DFT results

MgCdCl4 [C2/m, monoclinic], Li-for-Cd substitution (Li_Cd), 1 out of 6 by PBE+D3(BJ) (remark: doubtful: the moment doesn't fit the electron count, so bands are partly filled on this k-mesh) => cell spin magnetic moment 0.854 μ_B, largest single-site spin moment (m_max) 0.060 μ_B
rock-salt HfC [Fm-3m], Cl substituting for C, 1 in 16 by GGA-PBE => ΔE_sub 0.8 eV
chromium(II) bromide (CrBr2) [C2/m, monoclinic], 2D sheet, 1-layer by r2SCAN+rVV10 (remark: not the ground state) => ionization energy 5.3 eV
Ge3Si3N8 [C2], Bi substituting for Si (site 2 of 2), 1 in 6 by r2SCAN meta-GGA => calculated energy gap between occupied and unoccupied states 0.189 eV
Mg17La2 [P63/mmc, hexagonal] by LAK (remark: doubtful: it includes the strain energy of another functional's geometry) => ΔE_f -0.1 eV/atom
β-silicon nitride (0001) surface, 4.4 Å thin film by RPBE => conduction band minimum below the vacuum level 4.4 eV [expt.: Si3N4 (amorphous): electron affinity 2.1 eV]
TiSi [Cmmm] by GGA-PBE (remark: doubtful: it includes the strain energy of another functional's geometry) => ΔE_f -0.5 eV/atom [expt.: TiSi (Pnma): formation enthalpy -143 kJ/mol (mass spectrometry)]
In2GaAl2As5 [R3m], (11-20) surface, 8.4 Å film by GGA-PBE => nearest-neighbor distance averaged over all atoms 2.522 angstrom, film thickness measured between the outermost atomic centers 7.272 angstrom, min. internuclear distance 2.457 angstrom
MgCdZn4O6 [Cm, monoclinic], neutral Mg antisite on the Zn site (Mg_Zn) (site 3 of 4), supercell size: 24 atoms, reference: pure elements by PBE+D3(BJ) (remark: doubtful: it includes the strain energy of another functional's geometry) => E_form -2.6 eV
GaTe, sheet, under +2.4% of biaxial strain in its plane by GGA-PBE => ionization energy 5.3 eV
YAuGe (11-20) surface [P63mc, hexagonal], 6.7 Å thin film by SevenNet-0 (machine-learned potential) => E_surf 0.9 J/m^2
alpha-molybdenum trichloride, neutral missing Mo atom (V_Mo), 32 atoms/cell by rVV10 => avg. 1NN radial relaxation around the defect (+ outward, − inward) 0.018 angstrom, greatest distance moved by any host atom 0.220 angstrom